Compound	Symmetry	Case	Method	Remark	Result	expt.
C₇H₇BrN₂S	P1̄, No. 2	1 GPa	rVV10	-	mean atomic volume 10.9 Å3/atom	C7H7BrN2S (P-1) at ambient pressure: volume 11.90 Å³/atom (100 K, diffraction)
MoCoSi	Pnma	-	DFT (r2SCAN)	-	mean atomic volume 12.4 Å3/atom	-
Au1 Ga2 Mn1 Rh2 Ti2	P4̄m2, No. 115	-	hybrid DFT (HSE06)	-	mean density of states in a window of roughly ±0.2 eV centred on EF 0.272 states/eV per atom; G_Hill 74.61 GPa; modulus of elasticity (Hill average) 198.9 GPa; stiffness matrix element C11 319.9 GPa; stiffness matrix element C12 108.1 GPa; stiffness matrix element C13 169.7 GPa	-
LiNbO3-type TiNiO₃	-	-	DFT-PBEsol	not the ground state	mean atomic volume 9.8 Å3/atom	TiNiO3 (R-3): volume 10.11 Å³/atom (diffraction)
aluminum telluride	I4₁md, No. 109	-	DFT-PBEsol	-	electron effective mass m* 0.36 mₑ	-
Cl1 Gd1 O4 Sb2	P4/mmm, No. 123	-	MACE-MPA-0 (machine-learned potential)	-	lowest Γ-point phonon frequency excluding acoustic modes (imaginary reported as negative) 67.48 1/cm	-
PbTaNO2	P4mm	-	SCAN	-	mh* (harmonic average over directions) 0.380 mₑ	-
Ta2Mo2S7Te	P3m1	-	r2SCAN+D3(BJ)	-	enthalpy of formation -1.03 eV/atom	-